Computed values

Zr6CN3 (R3), uniaxial strain ∥ [0001]: +2.25%
functional: LDA (VWN)
computed VBM–CBM gap: 0.00 eV

BaLa2Zr (P-6m2)
functional: GGA-PBE
computed VBM–CBM gap: 0.00 eV

CuInTe2 (P3m1)
functional: HSE06+D3(BJ)
computed VBM–CBM gap: 0.00 eV
measured: CuInTe2 (I-42d): band gap = 1.06 eV

TiMg2GeO6 (R3)
functional: GGA-PBE
computed VBM–CBM gap: 3.19 eV

H12CuSnN2O6 (P-1), +3% biaxial strain parallel to (100), zero out-of-plane strain
functional: r2SCAN+D3(BJ)
computed VBM–CBM gap: 1.68 eV

CdSbS2Br (C2/m), uniaxial strain ∥ [100]: -3%
functional: HSE06@PBE
computed VBM–CBM gap: 2.26 eV

Au2SrAs2 (P4/nmm)
functional: revPBE
computed VBM–CBM gap: 0.00 eV

Ag6TeSe5 (P3m1), -0.75% uniaxial strain along [0001]
functional: DFT-LDA
computed VBM–CBM gap: 0.00 eV

Mo5Ta3 (Pmmm), under biaxial strain of +3% in the (010) plane
functional: BLYP
computed VBM–CBM gap: 0.00 eV

AlScYN3 (P3m1), uniaxial strain ∥ [1-100]: +1.2%
functional: r2SCAN meta-GGA
computed VBM–CBM gap: 0.69 eV

cuprite-type Ag2O
functional: r2SCAN+rVV10
computed VBM–CBM gap: 0.22 eV
measured: band gap = 1.2 eV (300 K)

ordered Cd0.2Zn0.8Se (I-4m2)
functional: HSEsol
computed VBM–CBM gap: 1.87 eV
measured: Cd0.2Zn0.8Se (alloy, zincblende, F-43m): band gap = 2.37 eV (film, 300 K, spectroscopic ellipsometry)

ordered Mg0.5Zn0.5O (Pmm2)
functional: GW (G0W0@PBE)
computed VBM–CBM gap: 3.95 eV
measured: Mg0.5Zn0.5O (alloy): band gap = 4.5 eV (film)

BAlSbAs (Cm)
functional: HSE06 hybrid DFT
computed VBM–CBM gap: 0.42 eV

Al4CuNi2Co (Pmmm)
functional: GGA-PBEsol
computed VBM–CBM gap: 0.00 eV

ordered GaAs0.8Sb0.2 (Imm2), under biaxial strain of +1.5% in the (010) plane
functional: DFT-LDA
computed VBM–CBM gap: 0.00 eV

ordered CeSn0.5Si0.5O4 (I-4m2)
functional: GGA-PBE
computed VBM–CBM gap: 1.36 eV

Ga2PSb (P3m1), on the lattice of In2PSb
functional: DFT-LDA
computed VBM–CBM gap: 0.00 eV

ordered ZrPCl0.5Br0.5, two-dimensional crystal, ε_biax = +1% in plane
functional: GGA-PBEsol
computed VBM–CBM gap: 0.22 eV

ZnSiO3 (C2/m), uniaxial strain ∥ [010]: -0.75%
functional: AM05
computed VBM–CBM gap: 2.91 eV

CsAu3O2 (P-3m1)
functional: HSE06+D3(BJ)
computed VBM–CBM gap: 3.02 eV

Hf3Si5C8 (P-4)
functional: HSE06@PBE
computed VBM–CBM gap: 1.30 eV

GeBiSbS4 (R3m)
functional: rev-vdW-DF2
computed VBM–CBM gap: 0.18 eV

ordered Sn0.5Si0.5O2 (Pnc2), +3.38% [001]/[010] shear strain
functional: PBE0
computed VBM–CBM gap: 4.53 eV

GeY2Sb2Te7 (P3m1), +3% biaxial strain in the (0001) plane
functional: HSE06@PBE
computed VBM–CBM gap: 0.64 eV

GaSe, two-dimensional crystal
functional: HSE06 hybrid DFT
computed VBM–CBM gap: 2.91 eV

ZnCu2Ni (P4/mmm), at 3 GPa
functional: GGA-PBEsol
computed VBM–CBM gap: 0.00 eV

Nb4HfN5 (I4/mmm), at 3 GPa
functional: GGA-PBE
computed VBM–CBM gap: 0.00 eV

chalcopyrite CuGaSe2 (I-42d), at 2 GPa
functional: GLLB-SC
computed VBM–CBM gap: 1.18 eV
measured: CuGaSe2 (chalcopyrite, I-42d) at ambient pressure: band gap = 1.7 eV (298 K)

WO2 (R3m)
functional: GGA-PBE
computed VBM–CBM gap: 1.04 eV

TiGe3O8 (C2/m), +2% biaxial strain in the (010) plane
functional: r2SCAN+rVV10
computed VBM–CBM gap: 2.22 eV

ordered Hf0.5Ti0.5S0.5Se1.5 (P3m1), uniaxial strain ∥ [11-20]: -0.75%
functional: vdW-DF2
computed VBM–CBM gap: 0.00 eV